DFT results

| Crystal | Space group | Theory | Remark | V/N [Å^3/atom] | lab value |
|---|---|---|---|---|---|
| ReMoB4 | Cm, monoclinic | PET-MAD-S 1.6 (machine-learned potential) | - | 9.0 | - |
| ordered MgSiP0.5As1.5 | P1, triclinic | PET-OMAD-S (machine-learned potential) | - | 22.6 | - |
| AgGaP2Se5S | P1, triclinic | r2SCAN+D3(BJ) | - | 23.1 | - |
| Au3Sn2Ge2 | C2/m, monoclinic | DFT-r2SCAN | - | 21.9 | - |
| Sr3GaO | Pm-3m | BLYP | - | 28.5 | - |
| wurtzite-stannite Ag2ZnSiS4 | - | DFT-HSE06 | - | 21.0 | - |
| Ta3TiC4 | R-3m, rhombohedral | DFT-r2SCAN | - | 10.9 | - |
| Sn3AsTe2 | C2/m | DFT-PBEsol | doubtful: it relaxed to a cell whose proportions differ from the given one's by over 8% | 28.2 | - |
| Pd2Co2Ni2Si3 | Amm2, orthorhombic | DFT-r2SCAN | doubtful: a missing or small moment may come from starting with too little spin, or none | 11.9 | - |
| Ba2OsRhO6 | R-3 | OFR2 | - | 13.0 | - |
| YCu2Si2 | Fmmm, orthorhombic | DFT-r2SCAN | - | 15.6 | - |
| HfRhCoGa | F-43m | DFT-PBEsol | - | 14.2 | - |
| MgBiS2Br | C2/m, monoclinic | DFT-PBEsol | - | 23.2 | - |
| ordered NaAl0.75Ga0.25PH | Cm, monoclinic | DFT-PBEsol | - | 17.1 | - |
| NiAs-type SnCu | P63/mmc, hexagonal | DFT-HSE06 | - | 18.9 | volume 19.33 Å³/atom (diffraction) |
| CaLa4Zn5 | P4/mmm | DFT-PBEsol | - | 24.9 | - |